Simulation summary

* Ga2BeO4 in #148: DFT (r2SCAN) bulk elastic modulus 160 GPa
* Li3P in #194: r2SCAN+rVV10 bulk elastic modulus 43 GPa [experiment: Li3P (hexagonal Na3As-type, P63/mmc): bulk modulus 30 GPa (powder, 300 K, XRD pressure-volume data)]
* HoCuO3 in Pnma: r2SCAN+U bulk elastic modulus 152 GPa
* Er2VO5 in Pnma: r2SCAN+U bulk elastic modulus 151 GPa
* Sc3ON in Fddd: DFT (r2SCAN) bulk elastic modulus 138 GPa
* FePaSb in #216: DFT (r2SCAN) bulk elastic modulus 103 GPa
* Cs2Cr3Te4 in C2/c: DFT (r2SCAN) bulk elastic modulus 15 GPa
* IrCaSi in #129: DFT (r2SCAN) bulk elastic modulus 81 GPa
* Zn3SiO5 in #4: DFT (r2SCAN) bulk elastic modulus 108 GPa
* IrP2 in #61: DFT (r2SCAN) bulk elastic modulus 207 GPa
* FeTi4Ge2TaO16 in C2/m: r2SCAN+U bulk elastic modulus 234 GPa
* Y4Cr2NbSbO14 in C2: r2SCAN+U bulk elastic modulus 186 GPa
* RhFe3YAs12 in #13: DFT (r2SCAN) bulk elastic modulus 130 GPa
* GaTi3Ge3TaO16 in #65: DFT (r2SCAN) bulk elastic modulus 239 GPa
* AlSi4C4N in #160: r2SCAN+rVV10 bulk elastic modulus 225 GPa
* WLuLaB6 in #55: DFT (r2SCAN) bulk elastic modulus 201 GPa
* ReMoW2C4 in #38: DFT-PBEsol bulk elastic modulus 412 GPa
* Mo19Si5 in Pmmm: DFT (r2SCAN) bulk elastic modulus 263 GPa
* PtBe4Al in P-6m2: DFT (r2SCAN) bulk elastic modulus 149 GPa
* β-FeNaO2: r2SCAN+U bulk elastic modulus 77 GPa
* CuCsSeS3 in #198: r2SCAN+rVV10 bulk elastic modulus 16 GPa
* CaPbSnSe3 in P3m1: r2SCAN+rVV10 bulk elastic modulus 54 GPa
* Cr4Ga in R-3m: DFT (r2SCAN) bulk elastic modulus 110 GPa
* TbZnSn in P63/mmc: DFT (r2SCAN) bulk elastic modulus 71 GPa
* AlFeO3 in #161: r2SCAN+U bulk elastic modulus 231 GPa
* HgCsSbTe3 in #9: DFT (r2SCAN) bulk elastic modulus 13 GPa
* Cs3NbTe4 in Pnma: r2SCAN+rVV10 bulk elastic modulus 13 GPa
* PtSnS4 in R-3m: r2SCAN+rVV10 bulk elastic modulus 43 GPa
* FeSbO3 in #62: r2SCAN+U bulk elastic modulus 154 GPa
* Be2Pd in #139: DFT (r2SCAN) bulk elastic modulus 161 GPa
* ZrGa2ZnN4 in #121: DFT (r2SCAN) bulk elastic modulus 172 GPa
* Al20Si4P15 in Pmma: DFT (r2SCAN) bulk elastic modulus 89 GPa